First-principles data

When CrMoN2 (P-3m1) (-2.25% biaxial strain in the (11-20) plane) is calculated with DFT (r2SCAN) (remark: doubtful), the density of states N(E) averaged over approximately E_F ± 0.2 eV is 0.649 states/eV per atom and the mean Fermi speed is 4.430 10⁵ m/s.
Measurements on Si3N4 (P63/m) at ambient pressure find a volume of 10.39 Å³/atom (200 K, diffraction). When spinel Si3N4 (at 20 GPa) is calculated with DFT (PBE), the cell volume per atom is 8 Å³ per atom.